[PET-OMat-S+D3(BJ) (machine-learned potential)] La2GeI2 (R-3m, rhombohedral), under 4 GPa: volume = 32.4 Å³ per atom [measured: La2GeI2 (R-3m) at ambient pressure: volume 37.51 Å³/atom (diffraction)]
[r²SCAN] V3Cr3Ge2 (Pmm2, orthorhombic): lattice constant a = 4.627 Å, lattice constant b = 4.632 Å, lattice constant c = 4.630 Å, density = 7.598 g/cm³, mean distance to the nearest neighbour = 2.375 Å, shortest distance from V to its first shell of neighbours = 2.306 Å
[PBEsol+DMFT] MnNi2 (Pnma, orthorhombic), using the MnPd2 cell parameters: largest lasting moment of a d shell in the paramagnet = 3.867 μB, largest instantaneous moment of a d shell = 3.962 μB
[SCAN] GeSe2 (P4_12_12, tetragonal): calculated smallest direct gap = 1.800 eV [measured: GeSe2 (P21/c): band gap 2.5 eV (crystalline)]
[r²SCAN] ZrAu4 (I4/m): density = 16.19 g/cm³, mean distance to the nearest neighbour = 2.888 Å, lattice constant a = 6.629 Å, lattice constant c = 4.105 Å, mean distance from the Zr site to its 12 nearest neighbours = 2.932 Å
[r²SCAN] MgSbSe2I (C2/m, monoclinic): calculated smallest direct gap = 1.569 eV
[PET-MAD-S 1.6 (machine-learned potential)] GaTlF6 (R-3, rhombohedral): formation energy = -2.46 eV per atom
[LAK] AgCuAl2S4 (I-42m, tetragonal): hole mass (harmonic mean over directions) = 0.912 m_e